r2SCAN gives Au2IRb3 (I4/mmm, No. 139) a conduction-band effective mass parallel to the ab plane of 0.41 m_e and a c-axis electron effective mass of 2.4 m_e.
r2SCAN gives L12 Rh3Th a heat of formation of -0.7 eV atom⁻¹. When it is measured, the formation enthalpy is -241 kJ/mol (high-temperature direct synthesis calorimetry).
r2SCAN+rVV10 shifted to the HSE06 gap predicts that AlFrP2S7 (C2, No. 5) has an optical absorption edge at 1 μm⁻¹ (direct transitions only) of 3.84 eV, a calculated offset of the absorption onset above the band gap of 0.15 eV, an optical absorption edge at 10 μm⁻¹ (direct transitions only) of 4.05 eV, an α at 589 nm (direct transitions only) of 0.00 per μm and an ideal solar cell efficiency for a 0.5 μm thick absorber with direct absorption only of 0.3 %.
r2SCAN+rVV10 gives Ca6Te5 (C2/m, No. 12) a G-modulus of 23.5 GPa, a tensile modulus of 57.9 GPa, a Poisson's ratio (μ) of 0.23, a theoretical density of 3.93 g/cc, a modulus of hydrostatic compression of 35.7 GPa and a universal anisotropy index A^U of 0.40.
r2SCAN+rVV10 predicts that KAlSb4 (Pnma) has a heat of formation of -0.3 eV atom⁻¹.
r2SCAN gives In4Ni2Y3 (P-6, No. 174) a G-modulus of 45.2 GPa, a tensile modulus of 115 GPa, a Poisson's ratio (μ) of 0.27, a theoretical density of 7.20 g/cc, a modulus of hydrostatic compression of 82.1 GPa and a universal anisotropy index A^U of 1.3.
r2SCAN predicts that AsH2KZn2 (P2_1/m, No. 11) has a calculated energy gap of 2.1 eV.
r2SCAN predicts that NaO4PZn (P2_1/c, No. 14) has a mean Na Bader volume of 8.9 Å³, a mean Zn Bader volume of 11.1 Å³, a mean P Bader volume of 2.8 Å³ and a mean O Bader volume of 17.5 Å³.